Simulation summary

Heusler Mn2VGa (space group Fm-3m) by LDA → unit cell dimension a 5.669 Å; vs expt.: a = 5.905 Å (polycrystal, X-ray diffraction)